Calculated properties

When cubic O₃SrTi in Pm3̄m, no. 221 (+1.5% biaxial strain in the (001) plane, other dimensions held) is calculated with PBEsol (remark: without LO-TO splitting), the top optical phonon is 516 cm-1. Measurements on unstrained O3SrTi (cubic perovskite, Pm-3m) find a highest zone-centre phonon of 546 cm⁻¹ (earlier experimental reports).
We ran r2SCAN on AlGa₂In₃P₆ in Cm, no. 8 and found that its density is 4.211 g/cm³, its mean distance to the nearest neighbour is 2.424 Å, its lattice constant a is 17.54 Å, its lattice constant b is 4.008 Å, its lattice constant c is 8.030 Å and its β of the conventional cell is 103.3 °.
When O₂SeSrTi in Pmm2, no. 25 is calculated with LDA, the volume is 17 Å³/atom.
When Pd2Ni2GeSi3 in Pm (-3.6% biaxial strain in the (010) plane) is calculated with PBE, the lattice constant a is 5.367 Å, the lattice constant b is 3.567 Å, the lattice constant c is 5.773 Å, the density is 7.320 g/cm³, the mean distance to the nearest neighbour is 2.370 Å and the shortest distance from Si to its first shell of neighbours is 2.344 Å.